Simulation summary

crystal  symmetry  system  experiment  functional  remark  result
Pb3Sn5  C222  -  -  MS2  doubtful: it includes the strain energy of another functional's geometry  energy of formation 0.03 eV/atom
HfSSe  P3m1  -  -  PBE+D3(BJ)  -  lattice constant a 3.656 Å; lattice constant c 5.925 Å; density 7.010 g/cm³; mean distance to the nearest neighbour 2.579 Å
NiNaKF4  Fmm2  -  -  DFT (PBE)  -  net moment 0.00 μB/atom
rock-salt PbTe  Fm-3m  +2.4% biaxial strain in the (111) plane, other dimensions held  unstrained PbTe (rock-salt, Fm-3m): band gap 0.3 eV  GW (G₀W₀@PBE)  -  computed band gap 0.85 eV
Co3NiGe4  R3  +0.8% biaxial strain in the (0001) plane  -  BLYP  -  energy relative to the unstrained cell 0.786 meV/atom; mean in-plane stress, positive in tension 1.128 GPa
ReMoSe4  P-6m2  same cell size and shape as MoReS4  -  vdW-DF-cx  -  density of states within about 0.2 eV of the Fermi level 0.448 states/eV per atom
Pt4AlTlP3I3  P3m1  -3% uniaxial strain along [0001]  -  DFT (PBE)  doubtful: it relaxed to a cell whose proportions differ from the given one's by over 8%  energy relative to the unstrained cell 0.580 meV/atom; uniaxial stress, positive in tension -0.431 GPa
VTa3O10  P4mm  -  -  DFT (PBEsol)  -  volume 17.9 Å³/atom
Hf2PbBaO6  P4/mmm  -  -  HSE06 hybrid DFT  -  computed band gap 4.76 eV
WV2N3  P-62c  -  -  LAK  -  volume 9.3 Å³/atom
wurtzite AlSb  -  -  AlSb (F-43m): bulk modulus 59.2 GPa  PBE+D3  -  bulk modulus 53 GPa
NiAs2  Pnnm  same cell size and shape as CuAs2  -  r2SCAN meta-GGA  -  density of states within about 0.2 eV of the Fermi level 0.450 states/eV per atom
TiZrPbSrO6  Pmm2  -  -  DFT (PBEsol)  -  lowest optical phonon at the zone centre (negative if imaginary) 30.74 cm⁻¹
Mn2Pb4O7  Cmce  -  -  PBE+U  -  energy of formation -1.61 eV/atom
Ag2SrO2  I4_1/amd  -  -  DFT (PBEsol)  -  volume 16.3 Å³/atom
TaVSe4  P-6m2  ε_biax = -1.6% in the (0001) plane  -  PBE+D3(BJ)  -  density of states within about 0.2 eV of the Fermi level 0.631 states/eV per atom; spin polarisation near the Fermi level -18.61 %; largest spin moment on one atom 0.786 μB; energy relative to the unstrained cell 6.837 meV/atom; mean in-plane stress, positive in tension -3.361 GPa
TaScO4  P-4m2  -  -  r2SCAN meta-GGA  -  density 7.587 g/cm³; mean distance to the nearest neighbour 2.017 Å; lattice constant a 3.497 Å; lattice constant c 5.189 Å; mean distance from the Sc site to its 4 nearest neighbours 2.056 Å
NiPdIr2Ge4  Pm  -  -  PET-OMat-S (machine-learned potential)  -  volume 15.6 Å³/atom
gamma'-MoC  P6_3/mmc  same cell size and shape as MoN  -  LAK  -  density of states within about 0.2 eV of the Fermi level 0.292 states/eV per atom
hcp Au  P63/mmc  -  volume 17.77 Å³/atom (diffraction)  EAM (force field)  -  volume 16.8 Å³/atom
InB2N3  -  free-standing 2D crystal  -  DFT (PBE)  -  ionization energy 5.22 eV
cubic double perovskite MoMnSr2O6  -  -  -  HSE06 hybrid DFT  -  net moment 0.50 μB/atom
HfPbO3  I4/m  same cell size and shape as PbTiO3  unstrained HfPbO3 (perovskite, Pbam): band gap 3.4 eV (optical measurement)  DFT (PBE)  -  computed band gap 1.90 eV
HfTaSi2  P2_1/m  -  -  PET-MAD-S 1.6 (machine-learned potential)  -  bulk modulus 172 GPa
BiSbSe3  -  free-standing 2D crystal  -  PET-OMat-S+D3(BJ) (machine-learned potential)  without LO-TO splitting  top optical phonon 206 cm-1
SnSiGe2  R3m  ε_biax = +3% in the (0001) plane  -  DFT (PBE)  -  strain normal to the (0001) plane -1.136 %
Pd2CoFe  Fm-3m  -  -  rSCAN  -  density of states within about 0.2 eV of the Fermi level 1.645 states/eV per atom; mean Fermi velocity 2.081 10⁵ m/s; spin polarisation near the Fermi level -89.60 %; largest spin moment on one atom 3.307 μB
4H-SiC  -  initially P63mc, polymorph 1  SiC (R3m): volume 10.33 Å³/atom (diffraction)  EDIP (force field)  -  volume 10.4 Å³/atom
Cu2Ni3Co3  Pmm2  -  -  DFT (PBEsol)  -  lattice constant a 2.437 Å; lattice constant b 4.886 Å; lattice constant c 7.135 Å; density 9.381 g/cm³; mean distance to the nearest neighbour 2.435 Å; shortest distance from Cu to its first shell of neighbours 2.437 Å
PbSnSSe  Pmm2  -  -  DFT-LDA  -  volume 25.5 Å³/atom
GaLuO3  P6_3cm  -  -  r2SCAN meta-GGA  -  shear modulus (Hill average) 86.96 GPa; Young's modulus (Hill average) 225.5 GPa; elastic constant C11 259.1 GPa; elastic constant C12 121.1 GPa; elastic constant C13 146.4 GPa; elastic constant C33 341.1 GPa
PbZrBa2O6  Fm-3m  -  -  LAK  -  mean electron mass 0.37 m_e